Simulation summary

As measured, Fe3Sn (P63/mmc) has a saturation moment per atom of 1.7 μB (single crystal, 2 K, SQUID magnetometry). Calculations on Fe3Sn (Pmmn) with r²SCAN yield a total magnetic moment per atom of 2.02 μ_B/atom.
With r²SCAN, we obtain for tetragonal AlCu₃S₄ (#121) a total magnetic moment per atom of 0.00 μ_B/atom.
With HSE06+D3, we obtain for CdAlBiTe (R3m) a total magnetic moment per atom of 0.00 μ_B/atom.
With r²SCAN, we obtain for trigonal La₂OSc₂ (#164) a total magnetic moment per atom of 0.00 μ_B/atom.
With r²SCAN, we obtain for PbZr3O7 (P21/m) a total magnetic moment per atom of 0.00 μ_B/atom.
With r2SCAN+rVV10, we obtain for orthorhombic AlO₄Sb (#65) a total magnetic moment per atom of 0.00 μ_B/atom.
Calculations on orthorhombic Al₄CaS₇ (#31) with r²SCAN yield a total magnetic moment per atom of 0.00 μ_B/atom.
With HSE06, we obtain for YAP (AlO₃Y) a total magnetic moment per atom of 0.00 μ_B/atom.